Mo, (111)-oriented surface, 8.2 Å film by PBE => DOS within ~0.2 eV of E<sub>F</sub> 0.762 states/eV per atom
Ge<sub>2</sub>Si<sub>3</sub> (C2/m) by LDA => calculated max. energy gap near E<sub>F</sub> 0.459 eV, calculated E<sub>LUMO</sub> − E<sub>HOMO</sub> 0.459 eV
Hf2Ti5IrSi8 (Pm), neutral Ti vacancy (site 4 of 5), 32-atom cell, from the pure elements by PET-MAD-S 1.6 (machine-learned potential) => defect formation enthalpy ΔH<sub>f</sub> 2.54 eV
Sc2SeTe2 (R-3m), sheet, 2 layers by LDA => work function Φ 5.39 eV
Fe2TeS3 (Pm) by SevenNet-l3i5 (machine-learned potential) => speed of sound (shear waves, polycrystal) 2.981 km/s, Debye temperature from elastic wave velocities 397.6 K
LiMg<sub>2</sub>Sn (Cm) by PBEsol => DOS within ~0.2 eV of E<sub>F</sub> 0.307 states/eV per atom, average Fermi velocity 9.755 10⁵ m/s
CSiTi<sub>2</sub> (Pmc2<sub>1</sub>), (010)-oriented surface, 14.1 Å film by PBEsol => DOS within ~0.2 eV of E<sub>F</sub> 0.511 states/eV per atom
K, slab model of the (0001) surface, about 8 Å thick by r2SCAN+D3(BJ) => work function Φ 2.47 eV
Cd<sub>3</sub>MgS<sub>4</sub> (P2<sub>1</sub>/m), (010)-oriented surface, 7.6 Å film by PBEsol+D3 => valence band maximum below the vacuum level 5.12 eV
C<sub>2</sub>Ge<sub>5</sub>Si (P-42m) by r2SCAN (remark: doubtful) => DOS within ~0.4 eV of E<sub>F</sub> 0.079 states/eV per atom
AsGaInP (P3m1), Ga<sub>In</sub><sup>×</sup> defect, 36-atom cell, from the pure elements by PET-OMat-S+D3(BJ) (machine-learned potential) => defect formation enthalpy ΔH<sub>f</sub> -0.34 eV
Mg<sub>2</sub>Sb<sub>2</sub>Yb (P-3m1), (0001)-oriented surface, 22.2 Å film by PBEsol (remark: 4f levels left out) => electron affinity 2.90 eV
AgCuGa<sub>2</sub>O<sub>4</sub> (P-6m2) by PBEsol => calculated max. energy gap near E<sub>F</sub> 0.431 eV, calculated E<sub>LUMO</sub> − E<sub>HOMO</sub> 0.431 eV
C<sub>3</sub>MoSi<sub>2</sub> (Imm2), (010)-oriented surface, 9.7 Å film by LDA => work function Φ 5.50 eV
SSe<sub>3</sub>Sn<sub>2</sub> (P2<sub>1</sub>/m), 2D sheet, 1 layer by rev-vdW-DF2 (remark: doubtful) => electron effective mass m* 0.33 m₀
Au3CuSn4 (C2/m) by SevenNet-0 (machine-learned potential) => lowest zone-centre optic mode frequency (negative when imaginary) 20.67 cm-1
β-N<sub>4</sub>Si<sub>3</sub>, (0001)-oriented surface, 5.8 Å film by revPBE+D3 => electron affinity 3.86 eV [experiment: N4Si3 (amorphous): electron affinity 2 eV]
Pb3SSeTe (I4mm), (100)-oriented surface, 8.7 Å slab by HSE06 => electron affinity 3.73 eV
cubic SiV<sub>3</sub> by PBEsol (remark: doubtful) => DOS within ~0.4 eV of E<sub>F</sub> 1.153 states/eV per atom
zinc-blende OZn, (110)-oriented surface, 6.5 Å film by PBE0@PBE => valence band maximum below the vacuum level 7.94 eV [experiment: OZn (P63mc): ionisation energy 8 eV (approximate)]
SSe<sub>3</sub>Zn<sub>4</sub> (Pm-3m) by LDA => formation energy per atom -0.46 eV/atom
Ag<sub>4</sub>CaCdI<sub>2</sub>N<sub>2</sub> (I4/mmm) by PBE (remark: doubtful) => average bond length from Cd to its 2 closest atoms 2.223 Å
CaGe<sub>4</sub>MgO<sub>10</sub> (P1) by mBJ (remark: doubtful) => hole effective mass (harmonic mean over directions) 4.978 m₀
alpha-GeSe, 2D sheet, 4 layers by HSE06@PBE => electron affinity 3.48 eV [experiment: GeSe (Pnma): electron affinity 4.27 eV (ionisation energy less the band gap)]